Formula; Space group; Case; Method; Remark; Result; expt.
NiPtSi2; Pmn2_1; -; SevenNet-0 (machine-learned potential); -; atomic volume 13.8 Å³/atom; -
cubic calcium titanate; -; -; PET-OMat-S (machine-learned potential); -; atomic volume 11.8 Å³/atom; CaTiO3 (Pnma): volume 11.17 Å³/atom (diffraction)
YInN2; P4/nmm; (100) surface, 6.9 Å film; SevenNet-0 (machine-learned potential); -; E_surf 1.43 J m⁻²; -
ZnMgSe2; P6_3mc; -; HSE06; -; "theoretical widest gap in the density of states around EF 2.617 eV; theoretical occupied-unoccupied gap 2.617 eV"; -
CdTi5Y3Si6; P31m; -; r2SCAN; doubtful: it includes the strain energy of another functional's geometry; ΔHf -0.47 eV atom⁻¹; -
IrSbTe; Pca2_1; (100) face, 9.6 Å film; PBE; -; E_vac − E_VBM 4.69 eV; -
HfSiSe; P4/nmm; (100) surface, 5.4 Å film; r2SCAN; -; E_surf 1.80 J m⁻²; -
MoWN2; P3m1; neutral interstitial B, 36-atom cell; r2SCAN; -; electronic density of states near the Fermi level (within about 0.4 eV) 0.534 states/eV per atom; -
In2TeSe; P6_3mc; -; SevenNet-l3i5+D3(BJ) (machine-learned potential); -; "C44 7.12 GPa; νH 0.340"; -
In2SiGeO7; Cm; -; TPSS; doubtful: it includes the strain energy of another functional's geometry; ΔHf -1.99 eV atom⁻¹; -
SnSi2N4; Pm; -; PBEsol; doubtful; directional harmonic mean hole mass ⟨1/mh*⟩⁻¹ 3.051 m₀; -
B2 nickel monoaluminide; -; (110) face, 16.4 Å film; optB88-vdW; -; work function Φ 5.01 eV; work function 4.81 eV (CsCl structure (B2), (110) face, photoemission low-energy cutoff)
Ga3PAs2; Imm2; (010) face, 17.8 Å film; PET-OMat-S (machine-learned potential); -; E_surf 0.56 J m⁻²; -
PbSnZr2Ba4O12; I4/mmm; -; r2SCAN; -; excess enthalpy over a mechanical mixture of P4/mmm Ba2ZrPbO6 and P4/mmm Ba2ZrSnO6 -1.686 meV per atom; -
Ge5HfN8; I-4; Al substituting for Ge (site 2 of 2), 1 in 10; PBEsol; -; largest on-site spin moment 0.062 Bohr magnetons; -
Ti5Zr2HfN4; Amm2; -; PBE; doubtful: it includes the strain energy of another functional's geometry; ΔHf -1.27 eV atom⁻¹; -
Cd2SSe; P3m1; (11-20) face, 4.2 Å film; PBEsol; -; E_vac − E_VBM 6.03 eV; -
Sn3Ag12Sb; Pmm2; Mg at the Ag position (site 3 of 8), 4.17% Mg; PBEsol; -; electronic density of states near the Fermi level (within about 0.4 eV) 0.251 states/eV per atom; -
W2MoGe2Si4; Cm; -; PBE; -; "lattice constant a 12.65 Å; b lattice parameter 3.267 Å; cell parameter along the c axis 8.003 Å"; -
Mo2AsP; Pmc2_1; (010) face, 12.8 Å film; PBE; -; E_surf 2.18 J m⁻²; -
MoW7; P-4m2; -; LDA; -; electronic density of states near the Fermi level (within about 0.4 eV) 0.461 states/eV per atom; -
NbTaLi2O6; Amm2; (010) face, 13.1 Å film; HSE06@PBE; -; electron affinity 3.48 eV; -
Ir2CaSrO6; Amm2; -; PBE; -; net magnetization 0.07 μ_B/atom; -
FeMgF4; Cmmm; (100) face, 10.0 Å film; r2SCAN; -; largest on-site spin moment 3.437 Bohr magnetons; -
V3Hf; Cmmm; (010) face, 9.2 Å film; PBEsol; -; "average distance from each atom to its closest neighbor 2.546 Å; distance between the top and bottom atomic planes of the slab 7.610 Å; minimum atomic pair distance r_min 2.446 Å"; -
CuTi; -; (100) surface slab, about 8 Å thick; WC; -; electronic density of states near the Fermi level (within about 0.2 eV) 0.998 states/eV per atom; -
TaLaBa2O6; R-3; Sn at the Ta position, 1 in 4; r2SCAN; -; "total spin magnetic moment of the cell 1 Bohr magnetons; largest on-site spin moment 0.114 Bohr magnetons"; -
Zn3Mg2Te5; Imm2; -; PET-MAD-S 1.6 (machine-learned potential); -; ΔHf -0.78 eV atom⁻¹; -
MnP-type platinum silicide; -; (100) face, 8.4 Å film; rev-vdW-DF2; -; work function Φ 5.14 eV; PtSi (Pnma): work function 4.97 eV
Mg3Mn2O5; C2/m; neutral Mn-on-Mg antisite (site 2 of 2), 30-atom cell; PBE; not the ground state; "total spin magnetic moment of the cell 35 Bohr magnetons; largest on-site spin moment 4.827 Bohr magnetons"; -
4H-silicon carbide; -; N at the C position (site 1 of 2), 1 in 16; LAK; doubtful: it includes the strain energy of another functional's geometry; substitution energy E_sub 0.68 eV; -
HCaOCl; P6_3mc; P at the O position, 25% P; r2SCAN; doubtful: the moment doesn't fit the electron count, so bands are partly filled on this k-mesh; "total spin magnetic moment of the cell 0.844 Bohr magnetons; largest on-site spin moment 0.383 Bohr magnetons"; -